At the PBEsol level, MnRh2Al3 in P4/mmm (+1.5% biaxial strain in the (001) plane) shows a volume of 13.0 Å³/atom.

At the PBEsol level, WV3C4 in P-6m2 (fixed WMo3C4 cell) shows a density of states within about 0.2 eV of the Fermi level of 1.017 states/eV per atom.

According to PBEsol, NbTiC in P4/nmm (remark: doubtful) has a phonon-limited resistivity at 300 K of 36.8 μΩ cm.

Experimentally, CoPdO2 (R-3m) has a resistivity of 2.6 μΩ cm (delafossite, in the basal plane, 300 K, transport) and a resistivity of 2100 μΩ cm (delafossite, along c, 298 K). At the r²SCAN level, delafossite CoPdO2 in R-3m shows a resistivity from phonons at 300 K (in the basal plane) of 3.275 μΩ cm, a resistivity from phonons at 300 K (along c) of 961.2 μΩ cm, an electron-phonon coupling constant λ of 0.061 and an electrons' mean free path at 300 K of 48.70 nm.

At the PBEsol level, MgPb2SnSe2S2 in P2/m (remark: doubtful: the cell and its end members may not have kept one structure) shows an energy of mixing from MgPb2SnS4 and MgPb2SnSe4 in the P2/m structure of 18.02 meV/atom.

According to HSE06, CaLaPt2Zn2 in P-3m1 (remark: doubtful) has a density of states within about 0.2 eV of the Fermi level of 0.560 states/eV per atom.

At the r²SCAN level, LuLaN2 in R-3m shows a hole mass (harmonic mean over directions) of 0.457 m_e.

According to vdW-DF3-opt1, TiMo7 in P4/mmm has a theoretical band gap of 0.00 eV.

According to PET-OMat-S (machine-learned potential), AlBP2 in Pmn21 has an energy of formation of -0.29 eV/atom.

According to PBEsol, Tl2WCl6 in Fm-3m has a volume of 25.1 Å³/atom.

At the BEEF-vdW level, O in C2/m shows a lowest optical phonon at the zone centre (negative if imaginary) of 31.02 cm⁻¹.

At the PBEsol level, ScAu4Sn in P6/mmm shows a lowest optical phonon at the zone centre (negative if imaginary) of -25.31 cm⁻¹.

According to HSE06, La2Y2PSbBi2 in P2/m (+2.4% biaxial strain in the (100) plane, other dimensions held) has a theoretical band gap of 0.00 eV.

At the PBEsol level, Co2ZnGe2 in P-3m1 (remark: without LO-TO splitting) shows a top optical phonon of 298 cm-1.

At the LDA level, BaCO3 in Ama2 shows a theoretical smallest direct gap of 4.063 eV.

At the SevenNet-0 (machine-learned potential) level, ordered Mg0.2Zn0.8Se0.4Te0.6 in I-4m2 shows a volume of 27.8 Å³/atom.